Calculated properties

With r²SCAN+rVV10, we obtain for hexagonal boron nitride (BN) (space group P-6m2) a volume of 8.7 Å³ per atom. In the lab, BN (F-43m) shows a volume of 5.91 Å³/atom (diffraction).